Computed values

rhombohedral AlInO$_{3}$ in No. 161 / MS2 / computed smallest direct gap 2.758 eV
cubic HfO$_{2}$ in No. 225 / HSE06@PBE / computed smallest direct gap 5.495 eV; vs experimental value: HfO2 (phase not stated): smallest direct gap 5.9 eV
monoclinic ZnMgO$_{2}$ in No. 8, -2.4% uniaxial strain along [010] / TPSS / computed smallest direct gap 1.829 eV; vs experimental value: ZnMgO2 (alloy, P63mc): band gap 4.5 eV (film)
CdI2-type MgBr$_{2}$ in No. 164 / r2SCAN / computed smallest direct gap 5.095 eV; vs experimental value: band gap 8.2 eV
hexagonal MgSe in No. 186, on the lattice of MgS / HSE06@PBE / computed smallest direct gap 4.188 eV; vs experimental value: unstrained MgSe (zinc blende, F-43m): band gap 4.05 eV (300 K)
tetragonal AlYO$_{3}$ in No. 140 / PBE0 / computed smallest direct gap 6.066 eV
trigonal Al$_{2}$GaBN$_{4}$ in No. 156, at 12 GPa / PBE / computed smallest direct gap 3.837 eV
GaInN2 in R-3m, -2.4% biaxial strain in the (0001) plane / PBEsol+D3(BJ) / computed smallest direct gap 0.781 eV; vs experimental value: In0.5Ga0.5N (alloy, wurtzite, P63mc): band gap 1.75 eV (film, 295 K, optical absorption)
trigonal Ga$_{2}$InAlO$_{6}$ in No. 164 / GW (G₀W₀@PBE) / computed smallest direct gap 3.876 eV
GaAl2Sb3 in Imm2, +1% uniaxial strain along [010] / HSE06@PBE / computed smallest direct gap 1.249 eV
Cd2SSe in R3m, +5.4% shear strain between [11-20] and [0001] / HSE06@PBE / computed smallest direct gap 1.352 eV
KCl / r2SCAN / computed smallest direct gap 5.834 eV; vs experimental value: band gap 8.7 eV (rock salt, mostly low-temperature values)
BaZrGe2O7 in Imma / HSE06@PBE / computed smallest direct gap 3.891 eV
SrIn2Ta2O9 in I4/mmm, at 4 GPa / PBEsol / computed smallest direct gap 0.861 eV
matlockite (PbFCl) in P4/nmm / PBE0@PBE / computed smallest direct gap 5.290 eV; vs experimental value: band gap 5.2 eV (single crystal, reflection spectroscopy)
trigonal SnSi$_{4}$C$_{5}$ in No. 156, at 1.5 GPa / GW (G₀W₀@PBE) / computed smallest direct gap 3.034 eV
monoclinic Al$_{2}$GaAsSb$_{2}$ in No. 6, +2.25% shear strain between [010] and [100] / HSE06@PBE / computed smallest direct gap 1.017 eV
orthorhombic Ti$_{2}$CaSrO$_{6}$ in No. 65, -1% biaxial strain in the (001) plane / HSE03 / computed smallest direct gap 3.431 eV
rhombohedral Be$_{2}$RbBO$_{3}$F$_{2}$ in No. 155, -3.6% biaxial strain in the (0001) plane, other dimensions held / PBE0@PBE / computed smallest direct gap 8.727 eV; vs experimental value: unstrained Be2RbBO3F2 (R32): optical gap 8.18 eV (UV absorption edge)
hexagonal SrFBr in No. 194 / PBE / computed smallest direct gap 4.815 eV
trigonal ZrHf$_{3}$S$_{4}$Se$_{4}$ in No. 156, +2.4% biaxial strain in the (0001) plane / PBE+D3(BJ) / computed smallest direct gap 0.725 eV
orthorhombic ZnCdSe$_{2}$ in No. 31, on the lattice of CdZnS2 / HSE06@PBE / computed smallest direct gap 2.031 eV; vs experimental value: unstrained ZnCdSe2 (alloy, F-43m): band gap 2.1 eV (experimental value quoted from Adachi's 2009 compilation)
tetragonal CuLi$_{2}$NaO$_{2}$ in No. 107, +3% biaxial strain in the (001) plane / HSE06 / computed smallest direct gap 4.407 eV
HgTe in P3221, +0.5% biaxial strain in the (0001) plane / HSE06 / computed smallest direct gap 1.323 eV; vs experimental value: unstrained HgTe (F-43m): band gap 0 eV (a semimetal, at an unstated temperature)